Computed values

LuGaO3 in R32 / r²SCAN+D3(BJ)-ATM / volume 11.5 Å³/atom
CaZnGa₂Al in I4̄m2, +3% biaxial strain in the (001) plane / PET-OMAD-S (machine-learned potential) / volume 19.6 Å³/atom
ordered In₀.₇₅Al₀.₂₅As in Pmm2 / DFT-r2SCAN / volume 26.9 Å³/atom
foordite SnNb₂O₆, -1.2% uniaxial strain along [100] / DFT-r2SCAN / volume 13.0 Å³/atom [lab value: unstrained SnNb2O6 (C2/c): volume 12.87 Å³/atom (diffraction)]
ordered SrS₀.₅Te₀.₅ in R3m / DFT-PBEsol / volume 31.4 Å³/atom
ZnSe in P4₂/mnm / vdW-DF3-opt2 / volume 23.7 Å³/atom [lab value: ZnSe (F-43m): volume 22.76 Å³/atom (diffraction)]
NaRhF6 in R-3, -1.6% biaxial strain in the (0001) plane / DFT-PBEsol / volume 15.0 Å³/atom
Mg₃GeN₃ in R3̄ / PET-MAD-S 1.6 (machine-learned potential) / volume 13.2 Å³/atom